According to MACE-MPA-0 (machine-learned potential), YVO4 (space group I4_1/amd) has a volume of 13.9 Å³/atom. When it is measured, the volume is 13.28 Å³/atom (diffraction).
At the DFT (PBEsol) level, Eu2BiSb2 (space group Immm) (under an applied pressure of 0.5 GPa) shows a volume of 29.4 Å³/atom.
At the DFT (PBEsol) level, Mg3Ag2P2S (space group P4/mmm) (at 16 GPa) shows a volume of 15.3 Å³/atom.
At the r2SCAN meta-GGA level, BiTiO3 (space group R-3c) shows a volume of 12.1 Å³/atom.
According to PET-OMat-S (machine-learned potential), Ag2PuCl6 (space group C2/m) has a volume of 30.0 Å³/atom.
At the r²SCAN+rVV10 level, RhNiCu3Al5 (space group P4mm) shows a volume of 12.7 Å³/atom.
According to OFR2, AuAg6 (space group R-3m) has a volume of 17.0 Å³/atom.
According to BEEF-vdW, ordered W1.5Mo0.5Si (space group Fmm2) (under uniaxial strain of -1% in the [100] direction) has a volume of 14.6 Å³/atom.
According to DFT (PBEsol), K3Ag3SbAs (space group R3m) (under an applied pressure of 3 GPa) has a volume of 25.8 Å³/atom.
At the vdW-DF-C09 level, cinnabar-type HgO (+0.75% (10-10) biaxial strain) shows a volume of 15.0 Å³/atom. Experimentally, unstrained HgO (Imm2) has a volume of 16.13 Å³/atom (diffraction).
At the SCAN level, Sn3SeTe2 (space group P-3m1) shows a volume of 30.2 Å³/atom.
According to BEEF-vdW, Pt2Se3 (space group R-3m) (-3% (0001) biaxial strain) has a volume of 21.9 Å³/atom.
According to DFT (PBEsol), MgTaRh2 (space group Fm-3m) has a volume of 15.1 Å³/atom.
According to DFT (PBEsol), Mg2SSe (space group Pmmn) has a volume of 18.8 Å³/atom.
At the DFT-LDA level, Li2BaSnO4 (space group I-42m) shows a volume of 13.4 Å³/atom.
At the r2SCAN meta-GGA level, Sc3IrO6 (space group R-3) (-0.5% (0001) biaxial strain) shows a volume of 11.8 Å³/atom.
At the MACE-MPA-0+D3(BJ) (machine-learned potential) level, YSeH (space group P-6m2) shows a volume of 16.4 Å³/atom.
At the SCAN+rVV10 level, ScAsTe (space group P4/nmm) shows a volume of 21.9 Å³/atom.
At the r2SCAN meta-GGA level, Cr5Ga2C3 (space group R-3m) (under an applied pressure of 4 GPa) shows a volume of 10.3 Å³/atom.
According to r²SCAN+SOC, Sr2In6Sn (space group P-3m1) has a volume of 28.7 Å³/atom.
At the r²SCAN+D3(BJ) level, ZrGe2S3Se3 (space group Cm) shows a volume of 22.6 Å³/atom.
According to PET-MAD-S 1.6 (machine-learned potential), In6P3AsSb2 (space group P3m1) has a volume of 29.0 Å³/atom.
According to MACE-MPA-0 (machine-learned potential), HfTa2VC3 (space group R3m) (+1% (0001) biaxial strain) has a volume of 12.2 Å³/atom.
According to DFT (PBEsol), scheelite-type HfGeO4 (-1.2% (110) biaxial strain) has a volume of 10.1 Å³/atom. Measurements on unstrained HfGeO4 (I41/a) find a volume of 10.34 Å³/atom (diffraction).